Calculated properties

formula  space group  case  method  remark  result  experimental value
cubic RuSr₂  Fm3̄m  -  BLYP  -  highest zone-center phonon frequency of the computed cell 145.2 1/cm  -
orthorhombic Al₂STe₂  Imm2  -  DFT-PBEsol  -  highest zone-center phonon frequency of the computed cell 459.6 1/cm  -
rhombohedral perovskite lanthanum cobaltite  -  -  hybrid DFT (HSE06)  -  highest zone-center phonon frequency of the computed cell 741.2 1/cm  -
cubic ordered Cd₀.₇₅Hg₀.₂₅S  P4̄3m  -  DFT (r2SCAN)  -  highest zone-center phonon frequency of the computed cell 286.0 1/cm; energy of mixing ΔE_mix (reference states: CdS and HgS, both in space group F4̄3m) 2.123 meV atom⁻¹  -
orthorhombic Zn₂MgSeTe₂  Imm2  -  DFT (r2SCAN)  -  highest zone-center phonon frequency of the computed cell 282.5 1/cm  -
cinnabar-type mercury selenide  -  -  PET-MAD-S 1.6 (machine-learned potential)  -  highest zone-center phonon frequency of the computed cell 227.2 1/cm  -
L12 ScAl3  Pm-3m  -  DFT-PBEsol  -  highest zone-center phonon frequency of the computed cell 345.3 1/cm; Poisson's ratio from the Hill-averaged bulk and shear moduli 0.178; longitudinal sound speed in the polycrystalline material 7.890 km/s; speed of sound (shear waves, polycrystal) 4.939 km/s; Debye temperature derived from elastic moduli 631.0 K  Poisson's ratio 0.201
tetragonal beryllium fluoride (BeF₂)  I4̄2d  -  hybrid DFT (HSE06)  -  highest zone-center phonon frequency of the computed cell 811.0 1/cm  -
tetragonal Ca₄ClF₃At₄  I4̄2m  -  r²SCAN+D3(BJ)  -  highest zone-center phonon frequency of the computed cell 318.1 1/cm  -
monoclinic HfTeS₄  C2/m  -  rVV10  -  highest zone-center phonon frequency of the computed cell 309.5 1/cm  -
La2GaCu3O6  C2/m  -  MACE-MPA-0+D3(BJ) (machine-learned potential)  -  highest zone-center phonon frequency of the computed cell 662.4 1/cm  -
InGaAl4P2Sb4  Cm  -  hybrid DFT (HSE06)  -  highest zone-center phonon frequency of the computed cell 430.4 1/cm; energy of mixing ΔE_mix (reference states: GaAl₂PSb₂ and InAl₂PSb₂, both in space group Imm2) 1.134 meV atom⁻¹  -
Mg2NiO3  Immm  -1.5% uniaxial strain along [100], other dimensions held  hybrid DFT (HSE06)  -  highest zone-center phonon frequency of the computed cell 590.9 1/cm; maximum local spin moment 1.714 μ_B; E(ε) − E(0) 2.365 meV atom⁻¹; uniaxial tensile stress (negative in compression) -5.590 GPa  -
monoclinic barium orthostannate (Ba₂SnO₄)  P2₁/m  -  rigid-ion Morse (force field)  -  highest zone-center phonon frequency of the computed cell 762.0 1/cm  -
orthorhombic FeCaOS  Cmc2₁  cell parameters taken from CaCoOS  MACE-MPA-0 (machine-learned potential)  doubtful  highest zone-center phonon frequency of the computed cell 471.7 1/cm  -
monoclinic TiZrHfS₂Se₄  Cm  -  r²SCAN+D3(BJ)  -  highest zone-center phonon frequency of the computed cell 320.4 1/cm  -
monoclinic SnZn₂SeS₃  Cm  -  hybrid DFT (HSE06)  -  highest zone-center phonon frequency of the computed cell 350.7 1/cm; energy of mixing ΔE_mix (reference states: Zn₂SnSe₄ and Zn₂SnS₄, both in space group I4̄2m) 2.855 meV atom⁻¹  -
triclinic Ga₂BeTe₃Se  P1  -  hybrid DFT (HSE06)  -  highest zone-center phonon frequency of the computed cell 469.9 1/cm  -
orthorhombic Co₂TiTa₃  Fmm2  -  EAM (force field)  -  highest zone-center phonon frequency of the computed cell 320.6 1/cm; energy of mixing ΔE_mix (reference states: Ta₂Co and Ti₂Co, both in space group I4/mcm) 55.07 meV atom⁻¹  -
hexagonal BeNaAs  P6₃/mmc  -  DFT-PBEsol  -  highest zone-center phonon frequency of the computed cell 607.8 1/cm  -
monoclinic BeCsBrCl₂  Cc  -  DFT (r2SCAN)  -  highest zone-center phonon frequency of the computed cell 600.6 1/cm; energy of mixing ΔE_mix (reference states: CsBeCl₃ and CsBeBr₃, both in space group Cmc21) 1.416 meV atom⁻¹  -
CdMg2S3  Cc  -  DFT-PBEsol  -  highest zone-center phonon frequency of the computed cell 345.5 1/cm  -
orthorhombic W₂YLaN₆  Amm2  -  DFT (r2SCAN)  -  highest zone-center phonon frequency of the computed cell 972.3 1/cm; energy of mixing ΔE_mix (reference states: YWN₃ and LaWN₃, both in space group Cmcm) 18.60 meV atom⁻¹  -
triclinic BiTeS  P1  -  DFT-PBEsol  -  highest zone-center phonon frequency of the computed cell 314.2 1/cm  -